First-principles data

Calculations on a neutral Sn interstitial in SnO2 (P42/nmc) (24-atom cell, Sn-rich) with r²SCAN yield a ΔEf of 10.1 eV.
Calculations on Zr₂CS MAX phase with r²SCAN yield a cell parameter a of 3.428 Å and a cell parameter along the c axis of 12.19 Å. In the lab, it shows a = 3.396, c = 12.11 Å (diffraction).
With optB88-vdW, we obtain for a 2D sheet of 1T-PtSSe (1-layer-thick film) a calculated electronic band gap of 1.5 eV.
With r²SCAN, we obtain for the (11-20) surface of HfTiTaN3 (P3m1) (4.6 Å film) (remark: doubtful: it includes the strain energy of another functional's geometry) a γ_surf of 2.7 J/m2.
Calculations on the (110) surface of zinc-blende SnC (F-43m) (8.9 Å film, hydrogen-capped) with PBE0@PBE yield a calculated electronic band gap of 3.2 eV.
Calculations on a (112̄0)-oriented Ti₂NO surface (R3̄m) (9.0 Å thin film) with GGA-PBEsol yield an average nearest-neighbor distance of 2.022 Å, a film thickness (nucleus to nucleus) of 7.577 Å and a minimum atomic pair distance r_min of 1.984 Å.
With GGA-PBEsol, we obtain for a (101̄0)-oriented MgCdZnTe₃ surface (P6₃mc) (3.9 Å thin film) a conduction band minimum below the vacuum level of 3.4 eV.
With LDA, we obtain for a neutral C vacancy defect (next to 6 Ti) in HfTi₃C₂N₂ (Pmm2) (32-atom host supercell, chemical potentials taken from the elemental phases) (remark: doubtful: it includes the strain energy of another functional's geometry) a ΔEf of 1.4 eV.
With PET-OMat-S (machine-learned potential), we obtain for WMoC₂ (P3̄m1) a volume of 11 A^3/atom.
Calculations on a (0 0 1)-oriented δ′-Ti₂N surface (8.9 Å thin film) with BLYP (remark: doubtful: it includes the strain energy of another functional's geometry) yield a γ_surf of 1.5 J/m2.
Calculations on a neutral Al vacancy defect (site 1 of 4) in Al₄N₃P (Pm) (+1.5% biaxial strain in the (001) plane of the ordered structure, 32-atom supercell) with GGA-PBE yield a total spin magnetic moment of the cell of 0.999 μB and a maximum local spin moment of 0.210 μB.
With GGA-PBEsol, we obtain for In₂Al₂PSb₃ (Pmm2) a VRH shear modulus G of 26.55 GPa and a Hill-averaged Young's modulus of 68.29 GPa.
Calculations on GaAlPSb (I2₁2₁2₁) with GGA-PBE yield a calculated largest energy gap near the Fermi level of 0.416 eV and a calculated highest occupied to lowest unoccupied eigenvalue gap of 0.416 eV.
With GGA-PBE, we obtain for Zr substituting for Ti (6-fold site) in Ti3W3Al2C4 (P-3m1) (11.1% Zr) a cell parameter a of 3.086 Å, a cell parameter along the c axis of 18.65 Å, an average nearest-neighbor distance at the 6-coordinate dopant site of 2.270 Å and a ΔV/V (per-atom volumes) of 1.431 %.
With HSE, we obtain for a neutral Ni-on-Y antisite in half-Heusler YNiBi (F-43m) (24-atom cell) (remark: doubtful: the step to a band edge, which was taken from another method's bands, may not hold here) a calculated highest occupied to lowest unoccupied eigenvalue gap of 0.000 eV.
With LDA, we obtain for a slab cut parallel to the (112̄0) plane of TlPb (~10 Å slab cut parallel to {110} of the cubic parent structure, with Cd occupying the outermost Pb sites) a workfunction of 4.2 eV.
With GGA-PBEsol, we obtain for a neutral Fe vacancy defect (site 2 of 2) in Fe₆GaBi (P6̄m2) (supercell of 24 atoms) an average DOS within approximately ±0.4 eV of the Fermi level of 0.825 states/eV per atom, a spin polarization near EF of -24.66 %, a total spin magnetic moment of the cell of 38.46 μB and a maximum local spin moment of 2.374 μB.
With HSE, we obtain for Si₂As₂O (Cmc2₁) a calculated electronic band gap of 1.7 eV.
Calculations on a neutral Ni vacancy defect (site 4 of 4) in Ni₄SiGe₃ (Pm) (32-atom host supercell, chemical potentials taken from the elemental phases) with GGA-PBEsol yield a ΔEf of 1.3 eV.
With GGA-PBE, we obtain for β-Ag₂Se a calculated highest occupied to lowest unoccupied eigenvalue gap of 0.000 eV.
With GGA-PBEsol, we obtain for Au-site Ni in Nb₃Au (Pm3̄n) (substitution level 1/8) a substitution energy E_sub of 0.3 eV.
Calculations on a (1 1 0)-oriented NaC surface (I4₁/acd) (4.8 Å thin film) with GGA-PBE yield a conduction band minimum below the vacuum level of 0.9 eV.
Calculations on a (1 1 0)-oriented B2 NiAl surface (8.1 Å thin film) with EAM (force field) yield a γ_surf of 1.9 J/m2.
With LDA, we obtain for In₂Ga₃AlP₆ (C2) a volume of 21 A^3/atom.